Formula	Space group	Theory	Volume [Å³ per atom]	experimental value
triclinic Cr1 Mg1 O7 P2	P-1	r2SCAN+U	11.0	-
cubic Co2 Hf1 Zn1	Fm-3m	DFT (r2SCAN)	13.6	-
X2-Er2SiO5	C2/c	DFT (r2SCAN)	13.0	Er2SiO5 (P21/c): volume 12.28 Å³/atom (diffraction)
triclinic C2 Ce5 Cl9	P-1	r2SCAN+U	24.3	volume 23.93 Å³/atom (diffraction)
Ba2SrNpS6	P21/c	r2SCAN+rVV10	28.4	-
tetragonal Cs1 K2 S4 Sb1	I-42m	r2SCAN+rVV10	34.4	-
BaCd(SeO3)2	Pnma	DFT (r2SCAN)	16.2	volume 16.10 Å³/atom (273 K, diffraction)
orthorhombic In4 La5 Pt2	Pbam	DFT (r2SCAN)	27.9	-